{"formula": "monoclinic HfTi7Si7Ge", "sg": "Pm", "case": "under biaxial strain of +4.5% in the (001) plane", "xc": "DFT-PBE", "density of states N(E) averaged over approximately E_F ± 0.4 eV [states/eV per atom]": 0.471}
{"formula": "cubic LiMgAuSn", "sg": "F-43m", "xc": "DFT-r2SCAN", "softest optical mode frequency at q = 0 (negative if unstable) [1/cm]": 102.1}
{"formula": "cubic GeTi2O4", "sg": "Fd-3m", "xc": "SevenNet-l3i5 (machine-learned potential)", "softest optical mode frequency at q = 0 (negative if unstable) [1/cm]": -239.6}
{"formula": "Sc", "sg": "Fm-3m", "experimental value": "volume = 23.41 Å³/atom (diffraction)", "xc": "DFT-PBE", "volume [A^3/atom]": 24.7}
{"formula": "orthorhombic HfZr3O8", "sg": "Amm2", "xc": "DFT-PBE", "calculated lowest direct band-gap energy E_dir [eV]": 4.219}
{"formula": "rhombohedral InScO3", "sg": "R3", "xc": "DFT-PBEsol", "remark": "doubtful", "harmonic average of the effective mass of holes over crystal directions [m0]": 1.320}
{"formula": "rhombohedral Li2CdZnP2", "sg": "R3m", "case": "under biaxial strain of -2% in the (0001) plane", "xc": "HSE06@PBE", "calculated lowest direct band-gap energy E_dir [eV]": 1.879}
{"formula": "monoclinic K2TaNbO6", "sg": "Pm", "xc": "DFT-PBEsol", "volume [A^3/atom]": 12.7}